Computed values

When Ba2SrSO6 (space group Fm-3m, No. 225) is calculated with TASK, the computed E_g (direct) is 5.357 eV. We ran MACE-MPA-0 (machine-learned potential) on Pb4CdS5 (space group I4) and found that its min. optical phonon freq. at Γ (imag. as negative) is 28.15 cm⁻¹. We ran GGA-PBEsol on AlGaZnO4 (space group R3m, No. 160) (remark: without LO-TO splitting) and found that its highest phonon wavenumber at q = 0 (without LO–TO splitting) is 731 cm⁻¹. When MnCo (space group Pmmn, No. 59) (same cell size and shape as MnIr) is calculated with PBEsol+DMFT, the maximum PM-phase persistent d-shell moment is 3.179 μB and the maximum instantaneous local moment of a d shell is 3.441 μB. We ran EAM (force field) on Pt2Au3 (space group R-3m, No. 166) and found that its min. optical phonon freq. at Γ (imag. as negative) is 28.00 cm⁻¹. We ran r²SCAN on ordered In0.5Al0.5P0.5Sb0.5 (space group P222_1, No. 17) and found that its longitudinal sound speed in the polycrystalline material is 4.839 km/s, its polycrystalline shear wave velocity is 2.701 km/s and its elastic-constant Debye temperature T_D is 297.4 K. We ran MACE-MPA-0 (machine-learned potential) on ordered Hf0.2Zr0.8 (space group Immm, No. 71) (remark: doubtful: the cells may differ in a second way, such as a distortion that only some of them made, so their differences needn't come from the stated change; without LO-TO splitting) and found that its highest phonon wavenumber at q = 0 (without LO–TO splitting) is 146 cm⁻¹. When In2Al3N4Sb (space group Cm) is calculated with GGA-PBEsol, the atomic volume is 14.7 Å^3/atom. When BaSr2Lu4O9 (space group R3, No. 146) is calculated with GGA-PBEsol, the bulk modulus B is 125 GPa. We ran HSE on AuGaS2 (space group I-42d, No. 122) (remark: without LO-TO splitting) and found that its highest phonon wavenumber at q = 0 (without LO–TO splitting) is 359 cm⁻¹. We ran rev-vdW-DF2 on Ag2LiAsSe4 (space group I-4, No. 82) and found that its computed VBM–CBM gap is 0.37 eV. We ran PET-OMAD-S+D3(BJ) (machine-learned potential) on LaAg2InO4 (space group P-3m1) and found that its min. optical phonon freq. at Γ (imag. as negative) is 15.36 cm⁻¹. When Al3NPAs (space group P3m1, No. 156) (under an applied pressure of 4 GPa) is calculated with r2SCAN0, the atomic volume is 16.7 Å^3/atom. When SrZn2Bi2 (space group C2/m) is calculated with GGA-PBEsol, the unit-cell parameter a is 7.980 Å, the unit-cell parameter b is 4.610 Å, the lattice parameter c is 7.730 Å, the theoretical density is 7.432 g cm⁻³, the mean nearest-neighbour (NN) spacing is 2.890 Å and the average distance from Sr to its 6 nearest neighbors is 3.363 Å. When IrPdO4 (space group Cmmm) (+1.5% biaxial strain in the (001) plane) is calculated with r²SCAN (remark: without LO-TO splitting), the highest phonon wavenumber at q = 0 (without LO–TO splitting) is 694 cm⁻¹. When ordered Cd0.5Zn0.5SnAs2 (space group I-4, No. 82) (under an applied pressure of 6 GPa) is calculated with rSCAN, the computed E_g (direct) is 0.472 eV. In the lab, unstrained PbO (tetragonal, P4/nmm) shows a band gap of 1.9 eV (indirect). We ran SCAN on PbO (space group P213) (on the lattice of SnO) and found that its computed VBM–CBM gap is 2.31 eV. When LaAgCdAs2 (space group P3m1, No. 156) is calculated with r²SCAN, the min. optical phonon freq. at Γ (imag. as negative) is 57.90 cm⁻¹, the average κ_L at 300 K is 2.204 W/(m K), the in-plane (⊥ c) lattice thermal conductivity at 300 K is 2.654 W/(m K), the κ_L along the c axis at 300 K is 1.305 W/(m K) and the average lattice thermal conductivity of the isotopically pure crystal at 300 K is 2.210 W/(m K). Measurements on SrHfO3 (cubic perovskite, Pm-3m) find a band gap of 6.1 eV. When strontium hafnate (space group Cmcm, No. 63) is calculated with TPSSh, the computed VBM–CBM gap is 4.96 eV. We ran r²SCAN on AlB3P3As (space group Pm, No. 6) and found that its min. optical phonon freq. at Γ (imag. as negative) is 110.4 cm⁻¹. We ran HSE on RbNiSbF6 (space group P3) and found that its atomic volume is 18.0 Å^3/atom. We ran HISS on TiNi2Si2 (space group I4/mmm, No. 139) and found that its density of states N(E) averaged over approximately E_F ± 0.2 eV is 0.451 states/eV per atom. When ordered Cd0.5Mg0.5O (space group P6_3/mmc, No. 194) is calculated with MACE-MPA-0 (machine-learned potential), the elastic stiffness constant C11 is 104.0 GPa, the elastic stiffness constant C12 is 48.10 GPa, the elastic stiffness constant C13 is 59.61 GPa, the elastic stiffness constant C33 is 242.3 GPa and the elastic stiffness constant C44 is -37.09 GPa. We ran r2SCANh on Ag2HgSnS2TeSe (space group P1, No. 1) and found that its computed VBM–CBM gap is 0.54 eV. We ran SevenNet-l3i5 (machine-learned potential) on AgZnAsO4 (space group I-4, No. 82) and found that its formation energy per atom is -1.07 eV/atom. When Cu8Co (space group I4/mmm, No. 139) (same cell size and shape as Cu8Al) is calculated with GGA-PBEsol (remark: without LO-TO splitting), the highest phonon wavenumber at q = 0 (without LO–TO splitting) is 226 cm⁻¹. We ran HSE on Cu2CdGeS2Se2 (space group Fmm2) and found that its atomic volume is 21.7 Å^3/atom. We ran GGA-PBEsol on purple plague (AuAl2) (space group Fm-3m, No. 225) ((111) biaxial strain, ε = -1.5%) and found that its density of states N(E) averaged over approximately E_F ± 0.2 eV is 0.299 states/eV per atom, its mean magnitude of the group velocity on the Fermi surface is 10.74 10⁵ m/s, its energy relative to the unstrained structure is 4.403 meV per atom and its average in-plane stress (tensile positive) is -2.683 GPa. When potassium hexafluorotantalate (space group Fm-3m, No. 225) is calculated with DFT-LDA, the min. optical phonon freq. at Γ (imag. as negative) is 12.36 cm⁻¹. When Ca2Al3 (space group Fdd2, No. 43) is calculated with r²SCAN, the computed VBM–CBM gap is 0.00 eV. When MoNb2TaC4 (space group Pmmm, No. 47) is calculated with DFT-LDA, the density of states N(E) averaged over approximately E_F ± 0.2 eV is 0.423 states/eV per atom. Experiment gives CdP2 (Pna21) a density of 4.19 g/cm³ (α, single crystal, directly measured density) and a = 9.9, b = 5.408, c = 5.171 Å (diffraction, on the paper's own axes). When cadmium diphosphide (space group Pna2_1, No. 33) is calculated with r²SCAN, the theoretical density is 4.126 g cm⁻³, the mean nearest-neighbour (NN) spacing is 2.299 Å, the unit-cell parameter b is 5.432 Å and the lattice parameter c is 5.201 Å.